{"formula": "K2O11P4", "sg": "C2", "xc": "DD-r²SCANH", "theoretical band gap [eV]": 10.5}
{"formula": "Ni2Sc2Sn", "sg": "P4/mbm", "xc": "DFT-r2SCAN", "total magnetic moment per atom [μB/atom]": 0.0}
{"formula": "AsIrPa2", "sg": "R-3m", "xc": "DFT-r2SCAN", "crystallographic density Dx [g/cm^3]": 12.78, "ΔE vs. competing phases [meV/atom]": 96, "cohesion energy [eV/atom]": 6.68, "density of states at the Fermi energy [per eV per atom]": 1.24}
{"formula": "FeAl3O6", "sg": "R3", "xc": "r²SCAN+U", "modulus of rigidity [GPa]": 139.3, "Young's modulus (Y) [GPa]": 351}
{"formula": "AlBCaO4", "sg": "I-4", "xc": "DFT-r2SCAN", "crystallographic density Dx [g/cm^3]": 3.06, "ΔE vs. competing phases [meV/atom]": 173, "cohesion energy [eV/atom]": 6.30}
{"formula": "Li2O2Pd", "sg": "Immm", "xc": "DFT-PBE", "ΔEf [eV/atom]": -1.4}
{"formula": "Al3CuPt4", "sg": "Im-3m", "xc": "DFT-r2SCAN", "total magnetic moment per atom [μB/atom]": 0.0}
{"formula": "ordered Ba0.5Sr0.5Mn2N2", "sg": "P4/mmm", "xc": "DFT-r2SCAN", "average volume per atom [Å³/atom]": 14}
{"formula": "Cs2BiInI6", "sg": "Fm-3m", "xc": "DFT-r2SCAN", "total magnetic moment per atom [μB/atom]": 0.0}
{"formula": "In4Se4SnTe", "sg": "R3m", "xc": "r²SCAN+rVV10", "average volume per atom [Å³/atom]": 31}
{"formula": "Li2MgNi3O6", "sg": "C2/m", "xc": "DFT-r2SCAN", "total magnetic moment per atom [μB/atom]": 0.0}
{"formula": "Nb3Rb2Re3Te6", "sg": "P-6", "xc": "DFT-r2SCAN", "ΔEf [eV/atom]": -0.6}
{"formula": "FeHf2Si2", "sg": "P4/mbm", "xc": "DFT-r2SCAN", "average volume per atom [Å³/atom]": 16}
{"formula": "HgO4S", "sg": "C2/c", "xc": "r²SCANh", "ΔEf [eV/atom]": -1.1, "experiment": "HgO4S (Pmn21): formation enthalpy -707.4 kJ/mol (powder, standard thermochemical table)"}
{"formula": "Cl6Cs4Sr", "sg": "R-3c", "case": "compare: mixture", "xc": "PBEsol against the same mixture", "PBEsol energy relative to the mixture of competing phases [meV/atom]": -16}
{"formula": "BaCrO3", "sg": "P6_3/mmc", "xc": "r²SCAN+rVV10", "density of states at the Fermi energy [per eV per atom]": 0.38}
{"formula": "Fe4NiO8Zn", "sg": "R3m", "case": "double counting: following, kelvin: 600", "xc": "PBEsol+DMFT at 600 K, paramagnetic", "paramagnetic DMFT band gap [eV]": 4.4, "largest dynamically screened local magnetic moment along a single axis in the paramagnetic phase (DMFT) [Bohr magnetons]": 4.7, "largest instantaneous local magnetic moment along one axis from DMFT [Bohr magnetons]": 4.75, "experiment": "Ni0.5Zn0.5Fe2O4 (alloy, Fd-3m): optical gap 1.97 eV (ceramic, direct, sintered at 1000 C)"}
{"formula": "MnO6Sb2", "sg": "P-31m", "xc": "r²SCAN+U", "ΔEf [eV/atom]": -1.8}
{"formula": "CSeTi2", "sg": "P6_3/mmc", "xc": "DFT-r2SCAN", "average volume per atom [Å³/atom]": 13}
{"formula": "Br4Fe2O", "sg": "C2/m", "xc": "r²SCAN+U+rVV10", "crystallographic density Dx [g/cm^3]": 3.77}
{"formula": "cubic Cs3Sb", "xc": "diffusion Monte Carlo on cohesion (with LDA's fixed nodes, against r²SCAN+rVV10)", "cohesive energy correction ΔE_coh from diffusion quantum Monte Carlo [eV/atom]": -0.13}
{"formula": "Br2F4Pb3", "sg": "I4/mmm", "xc": "DFT-r2SCAN", "B0 [GPa]": 45}
{"formula": "ordered Cs0.4Rb0.4K0.2F", "sg": "P4_2/m", "xc": "an optimally tuned hybrid (PBE-based, with a spin-orbit correction)", "theoretical band gap indirectness (E_dir − Eg) from the optimally tuned hybrid [eV]": 0.00}
{"formula": "CaNNbO2", "sg": "Pmc2_1", "xc": "DFT-HSE06", "total magnetic moment per atom [μB/atom]": 0.0}
{"formula": "O5P2", "sg": "Fdd2", "xc": "r²SCAN+rVV10", "crystallographic density Dx [g/cm^3]": 2.74, "ΔE vs. competing phases [meV/atom]": 14, "cohesion energy [eV/atom]": 5.20, "experiment": "density 2.72 g/cm³ (O-form, orthorhombic); O5P2 (hexagonal, R3c): cohesive energy 4.9512 eV per atom (0 K)"}
{"formula": "As2Se2Te", "sg": "Cmc2_1", "xc": "r²SCAN+rVV10", "lowest zone-center optical phonon frequency [cm⁻¹]": 39, "highest zone-centre vibrational frequency including the LO shift [cm⁻¹]": 269}
{"formula": "MnO4V", "sg": "P-1", "xc": "r²SCAN+rVV10", "crystallographic density Dx [g/cm^3]": 4.78, "cohesion energy [eV/atom]": 5.68}
{"formula": "B8Hg6O15", "sg": "P2/c", "case": "compare: mixture", "xc": "LDA against the same mixture", "E(compound) − E(competing-phase mixture) in DFT-LDA [meV/atom]": 63}
{"formula": "B2O3", "sg": "Cc", "xc": "DFT-r2SCAN", "average volume per atom [Å³/atom]": 23, "experiment": "B2O3 (P3121): volume 9.05 Å³/atom (diffraction)"}
{"formula": "Cl6HgRe", "sg": "C2", "xc": "r²SCAN+rVV10", "crystallographic density Dx [g/cm^3]": 4.78, "ΔE vs. competing phases [meV/atom]": -16, "cohesion energy [eV/atom]": 2.97}
{"formula": "BPaRu3", "sg": "Pm-3m", "xc": "DFT-r2SCAN", "crystallographic density Dx [g/cm^3]": 12.45, "cohesion energy [eV/atom]": 6.92, "density of states at the Fermi energy [per eV per atom]": 0.327}
{"formula": "Pb2SnF6", "sg": "C2/m", "xc": "DFT-PBE", "crystallographic density Dx [g/cm^3]": 6.29, "ΔE vs. competing phases [meV/atom]": 15, "cohesion energy [eV/atom]": 4.10}